BeMg4Se5 (#82) was studied in PET-OMAD-S (machine-learned potential), where its E_f equals -1.1 eV atom⁻¹.
Cu2CoSnS4 (Fmm2) was studied in PBEsol, where its cell volume per atom equals 19 Å³/atom. In the lab, Cu2CoSnS4 (I-42m) shows a volume of 19.63 Å³/atom (diffraction).
Within SCAN, BaSrSe2O8 (#164) is found to have a computed minimum direct energy gap of 4.473 eV.
Within PET-MAD-S 1.6 (machine-learned potential), Sr4BaS5 (I4/m) is found to have a Hill-averaged shear modulus GH of 33.10 GPa, a Hill-averaged Young's modulus of 81.70 GPa, a C11 of 106.6 GPa, a C12 of 27.82 GPa, a C13 of 19.63 GPa and a C33 of 113.7 GPa.
Hg2BiSbO6 (R-3) was studied in GW (G0W0@r²SCAN), where its computed minimum direct energy gap equals 3.033 eV and its median photon energy of the optical transitions equals 7.087 eV.
Pt5NiCu4 (P4/mmm) was studied in EAM (force field), where its C44 equals 83.03 GPa, its ν_VRH equals 0.376, its longitudinal wave velocity of the polycrystalline aggregate equals 4.007 km/s, its polycrystalline transverse sound velocity equals 1.784 km/s and its Debye temperature ΘD from the average sound velocity equals 256.6 K.
Al4SiO8 (#12) ((001) biaxial strain, ε = -1.2%) was studied in rigid-ion Morse (force field), where its energy difference ΔE with respect to the unstrained lattice equals 3.079 meV per atom and its average in-plane normal stress (+ tensile, − compressive) equals -4.420 GPa.
Within r²SCAN, Sc6Cu2ZnAg3 (#107) is found to have a cell volume per atom of 19 Å³/atom.
Ir2Si (#189) was studied in SevenNet-0 (machine-learned potential), where its E_f equals -0.5 eV atom⁻¹.
Ge3Se4 (#12) ((010) biaxial strain, ε = +0.8%) was studied in r²SCAN, where its lattice parameter along the a axis equals 14.60 angstrom, its lattice constant b equals 3.736 angstrom, its c lattice constant equals 6.648 angstrom, its ρ equals 5.452 g cm⁻³, its mean nearest-neighbour distance equals 2.639 angstrom and its minimum first-shell distance around Se equals 2.594 angstrom.
Within SevenNet-l3i5+D3(BJ) (machine-learned potential), C8H20AuF6N4P (#12) (external pressure of 3 GPa) is found to have a cell volume per atom of 8 Å³/atom. Measurements on C8H20AuF6N4P (C2/m) at ambient pressure find a volume of 9.40 Å³/atom (90 K, diffraction).
MgRh4ZnGa2 (#119) was studied in SOGGA (remark: doubtful: it includes the strain energy of another functional's geometry), where its E − E(P4/mmm order, 100% unlike pairs) equals 7.244 meV per atom.
MnPb4 (#69) ((001) biaxial strain, ε = +2%) was studied in r²SCAN (remark: not the ground state), where its magnetic moment per atom equals 0.0 μB per atom.
Within HSE06, NbCu3Al (#63) is found to have a cell volume per atom of 14 Å³/atom.
Within SCAN, CaAgBi (#187) (lattice fixed to that of CaAgSb) is found to have a density of states within about 0.2 eV of the Fermi energy of 0.260 states/eV per atom.
Mg2SO4 (#13) was studied in MACE-MPA-0+D3(BJ) (machine-learned potential), where its E_f equals -1.8 eV atom⁻¹.
C15 TaCo2 (Fd-3m) was studied in r²SCAN+rVV10, where its cell volume per atom equals 13 Å³/atom. When it is measured, the volume is 12.59 Å³/atom (diffraction).
Within rVV10, CuSnO2 (#12) ((010) biaxial strain, ε = -1.5%) is found to have a cell volume per atom of 17 Å³/atom.
Zr3TiO8 (#215) (external pressure of 2.5 GPa) was studied in r²SCAN+rVV10 (remark: doubtful), where its conduction-band effective mass equals 2.01 m0.
ScPt2Zn (Fm-3m) was studied in HSE12s, where its computed bandgap equals 0.0 eV.
TiWRu3Co3 (#115) was studied in TM, where its density of states within about 0.2 eV of the Fermi energy equals 1.048 states/eV per atom.
UFe4Si4 (I4/m) (+3.6% biaxial strain in the (001) plane) was studied in MS0 (remark: not the ground state), where its computed bandgap equals 0.0 eV.
Within WC, Li7TaO6 (R3) (+4.5% shear strain between [11-20] and [1-100]) is found to have a computed bandgap of 4.5 eV.
Within MACE-MPA-0 (machine-learned potential), SnGe3Si6 (#160) (remark: without LO-TO splitting) is found to have a highest Γ-point phonon frequency of 403 cm-1.